Simulation summary

At the DFT (r2SCAN) level, CaIn2SnO6 (R3, No. 146) (under 6 GPa pressure) (remark: without LO-TO splitting) shows a highest optical phonon frequency at Γ of 649 1/cm.
At the vdW-DF level, AgScS2 (P-4m2) shows an average electron effective mass of 1.51 m_e.
At the DFT-PBEsol level, MgHgO2 (R-3m) shows a lowest optical-branch frequency at the BZ center (negative for an imaginary mode) of 128.5 1/cm, a mean high-frequency relative permittivity of 5.399, a lattice thermal conductivity at 300 K, averaged over x, y and z of 21.21 W/(m K), a lattice thermal conductivity κ_⊥ (normal to c) at 300 K of 18.15 W/(m K), a phonon thermal conductivity along the c-axis at 300 K of 27.33 W/(m K) and a directionally averaged lattice thermal conductivity at 300 K without isotope scattering of 21.70 W/(m K).
At the rigid-ion Morse (force field) level, K2NiF4-type Ba2SnO4 shows a mean atomic volume of 16.4 A^3/atom. As measured, Ba2SnO4 (I4/mmm) has a volume of 16.17 Å³/atom (diffraction).